At the r²SCAN+D3 level, antifluorite Li2S (Fm-3m) shows a formation energy of -1.6 eV/atom. Experimentally, it has a formation enthalpy of -440 kJ/mol, or -1.52 eV/atom (298 K, thermochemical tables).
At the vdW-DF-cx level, monoclinic ICl (P21/c) shows an average volume per atom of 33 Å³ per atom. Experiment gives ICl (P21/c) a volume of 35.72 Å³/atom (diffraction).
According to PBE+D3, hexagonal V6BaO11 (P63/mmc) has a calculated bandgap energy of 0.0 eV.
At the HSE06+D3 level, cubic CoSb3 (Im-3) (remark: without LO-TO splitting) shows a maximum zone-center phonon frequency (no LO-TO splitting) of 307 1/cm. Experimentally, it has a highest zone-centre phonon of 275 cm⁻¹ (skutterudite, highest infrared-active F_u mode, far-infrared spectroscopy).
According to HSE06+D3, monazite NdPO4 (remark: 4f levels left out) has a calculated bandgap energy of 7.6 eV.
At the BEEF-vdW level, PbCl2-type ThS2 (Pnma) shows an average volume per atom of 23 Å³ per atom. When it is measured, the volume is 22.29 Å³/atom (diffraction).
According to revPBE, gurimite (V2Ba3O8) has a lattice constant a of 5.933 Å and a unit-cell parameter c of 21.593 Å. As measured, it has a = 5.781, c = 21.289 Å (powder X-ray diffraction).
According to r2SCAN, orthorhombic CsSCN (Pnma) has an average volume per atom of 27 Å³ per atom. As measured, it has a volume of 26.31 Å³/atom (diffraction).
According to rVV10, hexagonal AlTa4C3 (P63/mmc) has a polycrystalline shear modulus G of 141 GPa, an E_iso of 352 GPa, an isotropic Poisson's ratio of 0.249, an elastic stiffness coefficient c11 of 440 GPa, an elastic stiffness coefficient c12 of 132 GPa and an elastic stiffness coefficient c13 of 138 GPa. In the lab, it shows a shear modulus of 132 GPa, a Young's modulus of 324 GPa (β, 413 MAX phase) and a Poisson's ratio of 0.23 (β).
At the r²SCAN+rVV10 level, ilmenite TiMgO3 shows an elastic stiffness coefficient c33 of 286 GPa, an elastic stiffness coefficient c44 of 88.4 GPa and an elastic stiffness coefficient c66 of 100 GPa.
According to HSE06, monoclinic Tl2Te (C2/c) has a calculated bandgap energy of 1.0 eV.
At the vdW-DF3-opt2 level, bcc V shows a lattice constant a of 2.971 Å. In the lab, it shows a = 3.03 Å (bcc).